First-principles data

With MACE-MPA-0 (machine-learned potential), we obtain for YSc4InN6 (space group Amm2) ((001) biaxial strain, ε = +1.2%) an atomic volume of 14.4 Å³ per atom. Calculations on FeCoAl2As2 (space group R-3m) ((11-20) biaxial strain, ε_∥ = +2%, ε_⊥ = 0) with PBE (remark: doubtful) yield an energy difference ΔE with respect to the unstrained lattice of 10.02 meV atom⁻¹. Calculations on InAs (space group P63/mmc) with LDA (VWN) (remark: doubtful: it includes the strain energy of another functional's geometry) yield an energy difference ΔE with respect to the zincblende phase of 183.3 meV atom⁻¹. With PET-MAD-S 1.6 (machine-learned potential), we obtain for BaHfSi3O9 (space group P-6c2) an atomic volume of 14.2 Å³ per atom. Experimentally, it has a volume of 14.20 Å³/atom (diffraction).